Ti2CN (P4/mmm) by GGA-PBE → DOS within ~0.2 eV of EF 0.319 states/eV per atom, average Fermi velocity 5.933 10⁵ m/s, arithmetic mean of the Voigt and Reuss shear moduli 199.6 GPa, polycrystalline Young's modulus (Hill) 479.0 GPa, elastic stiffness constant C11 526.3 GPa, elastic stiffness constant C12 147.4 GPa; vs measured: Ti2CN (alloy, Fm-3m): Young's modulus 430 GPa (sound velocity)